orthorhombic beryllium diboride [No. 63]; PBEsol, at 300 K with vibrations; vibrationally corrected PBEsol equilibrium volume at 300 K: 7.70 Å3/atom
Zr5Sb3As [P63/mcm]; PBEsol, at 300 K with vibrations; vibrationally corrected PBEsol equilibrium volume at 300 K: 20.84 Å3/atom
rock-salt YbS [Fm-3m]; PBEsol, at 300 K with vibrations; vibrationally corrected PBEsol equilibrium volume at 300 K: 20.69 Å3/atom [measured: volume 22.87 Å³/atom (diffraction)]
tetragonal Tm4IrHg3 [No. 123]; PBEsol, at 300 K with vibrations; vibrationally corrected PBEsol equilibrium volume at 300 K: 22.48 Å3/atom
rock-salt holmium monophosphide; PBEsol, at 300 K with vibrations; vibrationally corrected PBEsol equilibrium volume at 300 K: 21.72 Å3/atom [measured: volume 22.19 Å³/atom (diffraction)]
tetragonal KAu2Si2 [No. 139]; PBEsol, at 300 K with vibrations; vibrationally corrected PBEsol equilibrium volume at 300 K: 20.09 Å3/atom
rhombohedral La3Th5P8 [No. 166]; PBEsol, at 300 K with vibrations; vibrationally corrected PBEsol equilibrium volume at 300 K: 25.38 Å3/atom
CsBaOs4P4 [P4/mmm]; PBEsol, at 300 K with vibrations; vibrationally corrected PBEsol equilibrium volume at 300 K: 21.01 Å3/atom
rock-salt ScBi [Fm-3m]; PBEsol, at 300 K with vibrations; vibrationally corrected PBEsol equilibrium volume at 300 K: 26.50 Å3/atom
orthorhombic YCdTlPb [No. 47]; PBEsol, at 300 K with vibrations; vibrationally corrected PBEsol equilibrium volume at 300 K: 25.49 Å3/atom
tetragonal K2AcClF4 [No. 123]; PBEsol, at 300 K with vibrations; vibrationally corrected PBEsol equilibrium volume at 300 K: 21.33 Å3/atom
orthorhombic ErGa4 [No. 74]; PBEsol, at 300 K with vibrations; vibrationally corrected PBEsol equilibrium volume at 300 K: 18.25 Å3/atom